Measurements on TaVO5 (Pnma) find a volume of 16.19 Å³/atom (diffraction). Calculations on TaVO5 in Pnma with PBE+U yield a volume of 17 Å³/atom.
Calculations on Ba2SrTi3O9 in Pmm2 (+0.5% strain applied along the [100] axis) with rigid-ion Morse (force field) (remark: doubtful) yield a volume of 13 Å³/atom.
Experiment gives TiC (Fm-3m) at ambient pressure a volume of 10.13 Å³/atom (diffraction). Calculations on TiC (titanium carbide) in P6_3/mmc (pressure: 10 GPa) with r²SCAN yield a volume of 10 Å³/atom.
In the lab, FeN (F-43m) shows a volume of 9.99 Å³/atom (diffraction). Calculations on rocksalt iron mononitride with SevenNet-l3i5 (machine-learned potential) (remark: not the ground state) yield a volume of 9 Å³/atom.